Computed values

Formula & Symmetry & Case & observed & Functional & Remark & Result \\
\hline
Cu2Al5 & R-3m & neutral Cu vacancy, 49-atom cell, Al-rich & - & MACE-MPA-0 (machine-learned potential) & - & defect formation enthalpy ΔHf 0.56 eV \\
tetragonal MgAg₂TiS₄ & #82 & - & - & BEEF-vdW & - & mh* (harmonic average over directions) 1.172 m0 \\
ScRu2P2 & I4/mmm & (100) surface, 7.9 Å film & - & r²SCAN+SOC & - & surface energy per unit area 2.05 J/m^2 \\
orthorhombic Ni₃V₂O₈ & #64 & - & band gap 2.29 eV (Kagome staircase, single crystal, 300 K, optical absorption), ordered moment 2.4 μB (single crystal, for Ni, 0.1 K, single-crystal neutron diffraction) & HSE06 hybrid DFT & - & calculated largest energy gap near the Fermi level 3.444 eV; calculated energy separation between the highest filled and lowest empty states 3.444 eV; largest on-site spin moment 1.722 μ_B \\
CrCo₅ & - & thin film exposing the (100) face, t_film ≈ 7 Å, surface ∥ parent {110}_cubic, outermost Co → Rh & - & BEEF-vdW & doubtful & magnetic moment per atom 0.59 μB/atom \\
Ru2Co3 & C2/m & (100) surface, 7.2 Å film & - & DFT (PBEsol) & - & work function Φ 4.88 eV \\
rhombohedral MgYPd₄Sn₂ & #166 & (101̄0)-oriented surface, 6.7 Å thick & - & r²SCAN+SOC & doubtful: it includes the strain energy of another functional's geometry & surface energy per unit area 1.25 J/m^2 \\
trigonal AgCu₃Al₂ & #156 & - & - & EAM (force field) & - & B0 109 GPa \\
cubic MgIr₂In & #225 & (110)-oriented surface, 8.9 Å thick & - & r2SCAN meta-GGA & - & work function Φ 4.50 eV \\
B20 PdAl & - & point defect Ga_Al, 1 out of 16 & - & HSE06 hybrid DFT & doubtful: it includes the strain energy of another functional's geometry & ΔE_sub 0.51 eV \\
Fe5Si3 & P63/mcm & Sb substituting for Fe (15-fold site), 1 in 20 & - & PET-OMat-S (machine-learned potential) & - & ΔE_sub 2.83 eV \\
AlB2-type YB₂ & #191 & - & - & DFT-LDA & - & average DOS within approximately ±0.4 eV of the Fermi level 0.350 states/eV per atom \\
In3AlP2Sb2 & Cmm2 & neutral P interstitial, 32-atom cell & - & r2SCAN meta-GGA & - & total magnetic moment per cell 1 μ_B; largest on-site spin moment 0.180 μ_B \\
orthorhombic Cs₂AuP & #63 & - & - & PET-OMat-S+D3(BJ) (machine-learned potential) & - & atomic volume 34.3 Å3/atom \\
rhombohedral Ga₅N₂As₂Sb & #160 & (112̄0)-oriented surface, 3.7 Å thick & - & HSE06 hybrid DFT & - & calculated E_gap 2.33 eV \\
tetragonal Y₅PtS₄ & #139 & - & - & r²SCAN-L & - & calculated E_gap 0.00 eV \\